First-principles data

compound; space group; system; functional; result; experiment
orthorhombic ScTaO4 (scandium orthotantalate); Cmmm; -; r2SCAN+U; "modulus of rigidity (G) 102 GPa; Young modulus 263 GPa"; -
tetragonal Ba2FeWO6; I4/mmm; -; r2SCAN+U; volume per atom 13.6 Å^3/atom; volume 13.38 Å³/atom (diffraction)
hexagonal ScZr2; P6_3/mmc; spin-orbit: if heavy; r2SCAN with the coupling to phonons; electronic heat capacity coefficient calculated with r2SCAN, after any correction for spin-orbit interaction 19.16 mJ/(mol K²); -
monoclinic Ca3HgTi4O12; P2_1/m; gap: own, wavelength: 589, thickness: 500; r2SCAN with independent particles and r2SCANh's gap, at 589 nm; "refractive index n at 589 nm (below the direct band gap) 2.44; double refraction at 589 nm (if that is longer than the direct-gap wavelength) 0.042"; -
orthorhombic PaTcGe; Pnma; -; DFT (r2SCAN); E_f -0.54 eV per atom; -
trigonal ordered KCdWTe2Br1.5Cl1.5; P-3; -; hybrid DFT (HSE06); calculated lowest direct bandgap 1.40 eV; -
orthorhombic Tl2Ca2O5; Cmc2_1; -; DFT (r2SCAN); "calculated density 7.43 g/cc; E_hull (compound itself excluded from the hull) -3 meV per atom; cohesion energy 4.37 eV per atom"; -
monoclinic TlBi; P2_1/m; -; DFT (r2SCAN); bulk modulus B0 27 GPa; -